Computed values

We ran PET-OMat-S (machine-learned potential) on MoK₂Cl₆ (Fm3̄m) and found that its volume is 28 Å³/atom. As measured, it has a volume of 26.55 Å³/atom (diffraction).
We ran PBE on the (110) face of NaNO₂ (Imm2) (12.1 Å thick) and found that its electron affinity is 3.3 eV.